Computed values

rhombohedral LaAlO3 (space group R-3c) | DFT-r2SCAN | mean atomic volume 10.9 Å³ per atom [measured: volume = 10.85 Å³/atom (diffraction)]
AgPb3 (space group Pm-3m) | DFT-PBE | mean atomic volume 28.3 Å³ per atom